DFT results

PbSnO2 (#129) / optB86b-vdW / calculated minimum direct band gap 1.698 eV
Ge2Sb2Te5 (Cm), (010) surface, 12.0 Å film / HSE / calculated VBM–CBM gap 0.82 eV; vs expt.: bulk Ge2Sb2Te5 (alloy, P-3m1): optical gap 0.5 eV (optical absorption edge)
MoSTe (#8) / MACE-MPA-0+D3(BJ) (machine-learned potential) / V/N 21.6 Å3/atom
CrReO4 (#215), Bi_Cr center, substituted fraction x = 1/8 / GGA-PBEsol (remark: doubtful: the moment doesn't fit the electron count, so bands are partly filled on this k-mesh) / net magnetic moment of the simulation cell (spin only) 32.5 μ_B / maximum site-projected spin moment 3.014 μ_B
CSi3 (#6) / LDA / DOS near E_F (about ±0.4 eV) 0.179 states/eV per atom
Ru5Pt3 (#5), Au_Pt center (site 1 of 2), 16.7% Au substitution / GGA-PBE / DOS near E_F (about ±0.4 eV) 1.054 states/eV per atom
(100)-oriented Ga2AsCl surface (#31), 4.0-Å-thick slab / GGA-PBEsol / CBM depth below vacuum 4.10 eV
(001)-oriented C11b MoSi2 surface, 7.8-Å-thick slab / LDA / vacuum work function 4.51 eV; vs expt.: MoSi2 (I4/mmm): work function 4.5 eV